Within DFT-HSE06, ordered Hf0.5Zr0.5PtGa2 [Amm2] is found to have a mean atomic volume of 16.7 A^3/atom.
In3Al3PAs5 [P3m1] was studied in DFT-PBEsol, where its lowest optical-branch frequency at the BZ center (negative for an imaginary mode) equals 33.17 cm-1, its average κL at 300 K equals 16.20 W m-1 K-1, its lattice thermal conductivity κ⊥ (normal to c) at 300 K equals 19.22 W m-1 K-1 and its orientation-averaged phonon thermal conductivity at 300 K for isotopically pure material equals 16.22 W m-1 K-1.
Within optB88-vdW, Ta4SiCN2 [Pmm2] is found to have a calculated band gap of 0.00 eV.
VW2 [P-3m1] was studied in PET-OMat-S (machine-learned potential), where its E_form equals -0.09 eV per atom.
Within DFT-r2SCAN, LiSnBr3 [P2_1/m] (+3.38% shear, axes [100] and [010]) is found to have a lowest optical-branch frequency at the BZ center (negative for an imaginary mode) of 26.25 cm-1, an orientationally averaged electronic relative permittivity εr,∞ of 3.850 and a mean long-wavelength refractive index of 1.962.
ordered LaAl0.25Ga0.75 [Cm] (biaxially strained by -2% in the (001) plane) was studied in DFT-PBEsol (remark: without LO-TO splitting), where its highest phonon wavenumber at q = 0 (without LO–TO splitting) equals 304 cm-1.
WPd3 [I4/mmm] was studied in TM, where its electronic DOS in a window of about ±0.2 eV centered on the Fermi energy equals 0.656 states/eV per atom and its mean Fermi velocity ⟨vF⟩ equals 3.866 10⁵ m/s.
GeHfO3 [P2_1/m] was studied in DFT-r2SCAN (remark: without LO-TO splitting), where its highest phonon wavenumber at q = 0 (without LO–TO splitting) equals 682 cm-1.
Ta2O5 [Pmmn] (+4.5% biaxial strain in the (001) plane) was studied in DFT-r2SCAN, where its mean atomic volume equals 14.9 A^3/atom. In the lab, unstrained Ta2O5 (Pmmm) shows a volume of 12.73 Å³/atom (diffraction).
ordered In0.8Al0.2As0.2P0.8 [R3m] was studied in DFT-r2SCAN, where its hole effective mass (harmonic mean over directions) equals 0.204 mₑ.
Within DFT (LDA), ZnInAsSe [R3m] (biaxially strained by +1% in the (0001) plane) (remark: doubtful: the result may owe much to the strain of another method's geometry) is found to have a calculated band gap of 0.00 eV.
Mg2Y3Sc [P4/mmm] was studied in DFT-PBEsol, where its lowest optical-branch frequency at the BZ center (negative for an imaginary mode) equals 69.82 cm-1.
AsSeCl [R3m] was studied in PET-OMAD-S+D3(BJ) (machine-learned potential), where its bulk modulus equals 34 GPa.
Within r²SCAN+SOC, LaPd2B2C [I4/mmm] is found to have a calculated band gap of 0.00 eV. Experimentally, it has a band gap of 0 eV (LuNi2B2C type, a metal, no gap).
Within DFT-HSE06, Cd2BeSeTe2 [Imm2] is found to have a calculated Eg^dir of 1.732 eV.
TiNbRu3Ga [Amm2] (+3% strain along the [001] axis, no transverse cell relaxation) was studied in vdW-DF2, where its electronic DOS in a window of about ±0.2 eV centered on the Fermi energy equals 0.247 states/eV per atom, its strain energy equals 10.69 meV per atom and its longitudinal stress in uniaxial tension (+) or compression (−) equals 7.631 GPa.
La3LuAg4O4 [I4mm] was studied in optPBE-vdW, where its mean atomic volume equals 20.7 A^3/atom.
Within r²SCAN+rVV10+SOC, KHg2AlS4 [I222] (external pressure of 0.5 GPa) is found to have a mean atomic volume of 24.7 A^3/atom.
NbRuAs [F-43m] was studied in DFT-PBEsol (remark: without LO-TO splitting), where its highest phonon wavenumber at q = 0 (without LO–TO splitting) equals 248 cm-1.
Within HSE12s, FeGa2Se4 [P-42m] (remark: not the ground state) is found to have a calculated band gap of 1.84 eV.
Sc2TeSe3 [P1] was studied in DFT-HSE06, where its calculated Eg^dir equals 1.210 eV.
Ru7Al2 [P-3m1] (constrained to the Fe7Al2 lattice) was studied in DFT-r2SCAN, where its net magnetic moment μ equals 0.22 μ_B/atom.
ZnSnAs2 [R3m] was studied in r²SCAN+SOC, where its electronic DOS in a window of about ±0.2 eV centered on the Fermi energy equals 0.032 states/eV per atom.
PbSi2 [P2/m] was studied in PET-MAD-S 1.6 (machine-learned potential), where its mean atomic volume equals 26.2 A^3/atom.